DFT results

1. monoclinic PtNiSiGe [P2₁, No. 4], 2 + 2 superlattice: DFT-LDA enthalpy of formation -0.54 eV atom⁻¹
2. Hf4CN3 [C2/m]: r²SCAN average bond length from Hf to its 6 closest atoms 2.272 angstrom
3. Li2BrCl [R-3m], 1 + 1 superlattice: GGA-PBE theoretical density 2.823 g/cm3, mean nearest-neighbour (NN) spacing 2.646 angstrom, a-axis lattice constant 3.775 angstrom, c 18.48 angstrom, average bond length from Cl to its 6 closest atoms 2.623 angstrom, average bond length from Br to its 6 closest atoms 2.716 angstrom
4. hexagonal Co₂AgPd [P-6m2, No. 187], 4 + 4 superlattice: PET-OMat-S (machine-learned potential) mean atomic volume 14.0 Å^3/atom
5. monoclinic Ge₄SSeTe₂ [Pm, No. 6]: rev-vdW-DF2 mean atomic volume 25.4 Å^3/atom
6. Sb₂SeTe₂, 2D form, two layers, turned 180°, Te over Se: PBE+D3(BJ) (remark: doubtful) ionization energy 5.31 eV
7. NbCr2RuN2 [P4mm]: GGA-PBEsol computed E_gap 0.00 eV
8. TiVO4 [Pnc2]: PET-OMat-S (machine-learned potential) mean atomic volume 10.4 Å^3/atom
9. gallium monoselenide, 2D form: PBE+D3(BJ) ionization energy 5.83 eV
10. orthorhombic CsAgO [Cmcm, No. 63]: HSE06@PBE computed E_gap 2.59 eV
11. Ru2IrCo [I4/mmm]: DFT-LDA (remark: doubtful: it includes the strain energy of another functional's geometry) enthalpy of formation 0.11 eV atom⁻¹
12. AgIn [C2/m]: PBE+D3(BJ) electronic density of states near the Fermi level (within about 0.4 eV) 0.329 states/eV per atom
13. niobium gallium carbide MAX phase [P6₃/mmc, No. 194]: GGA-PBE a-axis lattice constant 3.142 angstrom, c 13.61 angstrom, theoretical density 7.638 g/cm3, mean nearest-neighbour (NN) spacing 2.348 angstrom, average bond length from Ga to its 12 closest atoms 2.992 angstrom [lab value: a = 3.13, c = 13.56 Å, density 7.73 g/cm³ (theoretical density from lattice parameters)]
14. trigonal CdNiS₂ [P3m1, No. 156]: AM05 (remark: doubtful: it includes the strain energy of another functional's geometry) enthalpy of formation -0.24 eV atom⁻¹
15. TiNbCuRuAl4 [Pmm2], 1 + 1 superlattice: GGA-PBE computed E_gap 0.00 eV
16. PtSSe, sheet, two layers, turned 180°, Se over Se: HSEsol computed E_gap 1.26 eV
17. tetragonal Ba₂TiSnO₆ [P4/mmm, No. 123]: PBEsol+U average electron effective mass 0.30 m_0
18. LaGdPt2Bi2 [P-4m2], 1 + 1 superlattice: r²SCAN (remark: doubtful: it includes the strain energy of another functional's geometry) enthalpy of formation -1.14 eV atom⁻¹
19. SnBiSbTe₄, 2D form, two layers, parallel, Te over Bi: rev-vdW-DF2 computed E_gap 0.53 eV
20. InGaPAs [P3m1]: GGA-PBEsol a-axis lattice constant 4.061 angstrom, c 13.44 angstrom, theoretical density 5.024 g/cm3, mean nearest-neighbour (NN) spacing 2.464 angstrom, average bond length from As to its 4 closest atoms 2.526 angstrom
21. cubic perovskite lanthanum aluminium oxide: GGA-PBE mean atomic volume 11.1 Å^3/atom [lab value: volume 11.08 Å³/atom (diffraction)]
22. tetragonal LaPd₂Sb₂ [P4/nmm, No. 129]: GGA-PBE enthalpy of formation -0.88 eV atom⁻¹
23. BiSbSeTe₂, 2D form, two layers, turned 180°, Te over Sb: HSE03 computed E_gap 0.76 eV
24. In2Al2SbAsP2 [Pmm2], 1 + 1 superlattice: GGA-PBE average electron effective mass 0.10 m_0
25. InGaSSe, 2D form, two layers, turned 180°, S over Ga: HSE06@PBE computed E_gap 1.96 eV
26. monoclinic ScAlIn₂N₄ [P2/m, No. 10], 1 + 1 superlattice: GGA-PBE average bond length from Sc to its 6 closest atoms 2.231 angstrom, average bond length from Al to its 6 closest atoms 2.157 angstrom
27. indium(II) sulfide, 2D form, two layers, turned 180°, S over a hollow: DFT-LDA ionization energy 6.27 eV
28. orthorhombic TiZrSi [Cmcm, No. 63]: PET-OMAD-S (machine-learned potential) incompressibility 120 GPa
29. monoclinic ZrTaGe₂Si₂ [C2, No. 5], 1 + 1 superlattice: RPBE (remark: doubtful: it includes the strain energy of another functional's geometry) enthalpy of formation -0.37 eV atom⁻¹
30. trigonal AlInB₂N₄ [P3m1, No. 156], 1 + 1 superlattice: MACE-MPA-0 (machine-learned potential) elastic stiffness coefficient c44 81.07 GPa
31. tetragonal ordered AlSb₀.₅As₀.₅ [P-4m2, No. 115], 3 + 3 superlattice: GGA-PBE orientationally averaged effective hole mass (harmonic average) 0.201 m_0
32. W6ReMo [P-4m2], 1 + 1 superlattice: optB86b-vdW electronic density of states near the Fermi level (within about 0.4 eV) 0.584 states/eV per atom